According to WC, CsCl-type CaSe has a hole effective mass mh* harmonically averaged over directions of 0.292 m_0.
According to r2SCAN+SOC, Au₆InSb (Pmm2) (remark: doubtful: it includes the strain energy of another functional's geometry) has an E_f of -0.01 eV atom⁻¹.
At the GGA-PBEsol level, Mg2GeO4 (Fd-3m) (remark: without LO-TO splitting) shows a highest optical phonon frequency at Γ of 744 cm^-1. Experiment gives it a highest zone-centre phonon of 777 cm⁻¹ (powder, Raman).
At the optB88-vdW level, Co2BiSbO6 (R-3) (spins ferromagnetic) shows a net magnetization of 0.60 μB/atom.
At the PBEsol+DMFT level, LuMn₆Se₈ (Fm3̄m) (uniaxially strained by +1% along [111]) (remark: not the ground state) shows a largest persistent d-electron local moment in the paramagnet of 4.264 μB and a max. d-shell μ_inst of 4.330 μB.
According to GGA-PBEsol, Gd₂O₃ (P4̄m2) has a mass per unit volume of 7.561 g/cm^3, a ⟨dNN⟩ of 2.286 Å, a cell parameter a of 3.787 Å, a unit cell dimension c of 5.550 Å and a minimum pair distance r_min around Gd sites of 2.242 Å. As measured, Gd2O3 (Ia-3) has a density of 7630 kg/m³, or 7.63 g/cm³.
According to HSE, La₂Nb₂O₉Pb (I4/mmm) has an E_f of -2.91 eV atom⁻¹.
According to GGA-PBEsol, SrCu6F8 (R-3) has a calculated E_gap of 0.33 eV.
According to optB88-vdW, RbAu2PSe4 (I222) (+2.25% biaxial strain in the (001) plane, other dimensions held) has a calculated E_gap of 1.32 eV.
According to PBEsol+D3, ordered Mg₀.₅Hg₀.₅GeP₂ (I4̄) (uniaxially strained by +1.2% along [001]) has a hole effective mass mh* harmonically averaged over directions of 0.290 m_0, a strain energy of 0.500 meV/atom and a uniaxial stress (+ tensile, − compressive) of 0.648 GPa.
According to MACE-MPA-0 (machine-learned potential), MoPtCo (P21/m) has a lowest Γ-point phonon frequency excluding acoustic modes (imaginary reported as negative) of 105.7 cm^-1.
At the optB86b-vdW level, MgPbS₂ (P3m1) (at 2 GPa) shows a conduction-band effective mass of 0.49 m_0.
According to SevenNet-0 (machine-learned potential), NbPt₂SSe₅ (P3m1) (remark: doubtful: it includes the strain energy of another functional's geometry) has an E_f of -0.53 eV atom⁻¹.
According to HSE12s, ordered Mg₀.₂Hg₀.₄Zn₀.₄Te (R3m) (R3m ordering, 36% unlike pairs) has a calculated E_gap of 1.09 eV.
According to MACE-MPA-0 (machine-learned potential), GaIn₅P₃Sb₃ (P3m1) has a mean atomic volume of 30.2 A^3/atom.
At the GGA-PBEsol level, BeTe₅Zn₄ (I4̄) (lattice parameters set to BeCd₄Te₅ values) shows a calculated Eg (direct) of 0.912 eV.
At the r²SCAN level, layered perovskite Nb₂O₇Sr₂ (Cmc2₁) (-4.5% (001) biaxial strain) shows a cell parameter a of 3.786 Å, a b-axis lattice constant of 25.69 Å, a unit cell dimension c of 6.064 Å, a mass per unit volume of 5.327 g/cm^3, a ⟨dNN⟩ of 1.988 Å and a d_min(O–first shell) of 1.797 Å. As measured, Nb2O7Sr2 (Cmc21) has a = 3.933, b = 26.726, c = 5.683 Å (diffraction, on the paper's own axes). As measured, unstrained Nb2O7Sr2 (Cmc21) has a density of 5.1 g/cm³ (X-ray density).
At the PET-OMat-S (machine-learned potential) level, Ag₂HgSe₃SiTe (Cm) (-0.75% (010) biaxial strain) shows a strain energy of 0.622 meV/atom and a direction-averaged in-plane stress σip (positive for tension) of -0.480 GPa.
According to r²SCAN, CuIn₄Ni₅ (P4/mmm) has a mass per unit volume of 9.486 g/cm^3, a ⟨dNN⟩ of 2.626 Å, a cell parameter a of 3.083 Å, a unit cell dimension c of 15.03 Å and a mean radius of the first coordination shell around the indium site of 2.783 Å.
At the DD-r2SCANH level, CS₂ (Cmce) (at 1 GPa) shows a calculated Eg (direct) of 5.035 eV.
At the r²SCAN level, Ba₂Lu₂O₅ (Ima2) (remark: doubtful) shows a hole effective mass mh* harmonically averaged over directions of 0.899 m_0.
At the PET-OMAD-S (machine-learned potential) level, Cs2Rb2Mg4Sb3As (I4mm) shows a mean atomic volume of 33.0 A^3/atom.
At the r2SCAN+rVV10 level, Bi₂MnSr (I4̄m2) (at 6 GPa) shows a maximum site-projected spin moment of 4.119 μB. Experimentally, Bi2MnSr (I4/mmm) has an ordered moment of 3.75 μB (for Mn, at 10 K, by neutron diffraction, on a single crystal).
At the r²SCAN level, AgIn2BiSe2 (I-4m2) shows a mass per unit volume of 6.206 g/cm^3, a ⟨dNN⟩ of 2.703 Å, a cell parameter a of 4.482 Å, a unit cell dimension c of 18.76 Å and an average Ag-site bond length (4 nearest neighbors) of 2.665 Å.